Computed values

Hg3MgSTe3 in #160
functional: r²SCAN
second-order elastic constant C44: 10.84 GPa
Poisson's ratio from the Hill-averaged bulk and shear moduli: 0.363
longitudinal acoustic velocity (polycrystalline average): 2.979 km/s
S-wave velocity of the polycrystalline material: 1.381 km/s
θ_D from the mean sound velocity: 144.9 K

Mo3Pt2NiSi3 in #156
functional: PET-OMat-S (machine-learned potential)
average volume per atom: 16 Å³/atom

SnPt2Se6 in #12, -0.5% strain applied along the [010] axis
functional: HSE06+D3(BJ)
calculated lowest direct bandgap: 1.589 eV

HMgOF in #31
functional: GGA-PBEsol
average volume per atom: 9 Å³/atom
lab value: HMgOF (Pnma): volume 9.10 Å³/atom (diffraction)

MgPb2 in #62
functional: EAM (force field)
average volume per atom: 27 Å³/atom

C8H32B6CrO2 in #14, pressurized to 1.5 GPa
functional: TASK
remark: not the ground state; doubtful: the cells may be in different spin or electronic states, so their differences needn't come from the stated change
max. atomic spin moment m_s: 3.746 μ_B

NbTa4PtAl2 in #6
functional: rVV10
average volume per atom: 17 Å³/atom

Ca2MnCl6 in R-3
functional: r2SCAN+rVV10
net spin moment: 0.6 μ_B/atom

Ba2TlPCl2 in #187, biaxially strained by +4.5% in the (0001) plane
functional: MS2
remark: doubtful
directional harmonic mean hole mass ⟨1/m_h*⟩⁻¹: 3.245 mₑ

Mn2Ru4SiGe in #123, fixed Mn2Co4SiGe cell
functional: r²SCAN
electronic density of states near the Fermi level (within about 0.2 eV): 0.460 states/eV per atom
degree of spin polarisation around E_F: 93.92 %
G_Hill: 213.5 GPa
isotropic Young's modulus in the Voigt–Reuss–Hill (VRH) scheme: 559.0 GPa
second-order elastic constant C11: 800.8 GPa
second-order elastic constant C12: 278.0 GPa

V2SSe3 in Pmn21, +3% biaxial strain in the (001) plane
functional: PBEsol+DMFT
calculated band gap E_g: 0.0 eV

Pt5Al6 in #71
functional: r²SCAN
ΔE_f: -1.0 eV/atom

Pb4GeSi7 in #156
functional: PET-OMat-S (machine-learned potential)
lowest ω_opt(Γ) (< 0 if imaginary): 11.62 cm⁻¹

C15H7Cl2N4O2 in #14, pressurized to 2 GPa
functional: rVV10
remark: doubtful: the gap is so narrow that the bands may be inverted
conduction-band effective mass: 0.65 mₑ

Sr2Mg2ZnGa3Si4 in #8
functional: HSE
average volume per atom: 21 Å³/atom

Zr4N4AtI3 in #38
functional: rev-vdW-DF2
relative energy vs. Fmm2 ordering: 0.462 meV/atom

Ru2CoSi in #216
functional: HSEsol
remark: doubtful: the cell is unstable against strain in DFT
G_Hill: 85.88 GPa
isotropic Young's modulus in the Voigt–Reuss–Hill (VRH) scheme: 230.2 GPa
second-order elastic constant C11: 312.9 GPa
second-order elastic constant C12: 203.1 GPa
second-order elastic constant C44: 115.9 GPa
Poisson's ratio from the Hill-averaged bulk and shear moduli: 0.340

Ca4Hf3O10 in #139
functional: r²SCAN
average volume per atom: 14 Å³/atom

HfTiNi2Si2 in #160
functional: GGA-PBEsol
second-order elastic constant C33: 300.8 GPa
second-order elastic constant C44: 93.82 GPa
Poisson's ratio from the Hill-averaged bulk and shear moduli: 0.259
longitudinal acoustic velocity (polycrystalline average): 6.311 km/s
S-wave velocity of the polycrystalline material: 3.598 km/s
θ_D from the mean sound velocity: 484.8 K

Ba3CaGe2O9 in #164
functional: BEEF-vdW
electronic density of states near the Fermi level (within about 0.4 eV): 0.737 states/eV per atom

Ti4O5 in I4/m, -1% biaxial strain in the (100) plane
functional: MS-B86bl
electronic density of states near the Fermi level (within about 0.2 eV): 0.437 states/eV per atom
energy difference ΔE with respect to the unstrained lattice: -2.937 meV/atom
mean in-plane normal stress in the tension-positive convention: -0.246 GPa

Al6AsP5 in Cm, -1% uniaxial strain along [001]
functional: LAK
conduction-band effective mass: 0.35 mₑ

InAl5As4Sb2 in #156
functional: SOGGA
lowest ω_opt(Γ) (< 0 if imaginary): 25.78 cm⁻¹

IrTl2SbO8 in #65
functional: HSE
net spin moment: 0.2 μ_B/atom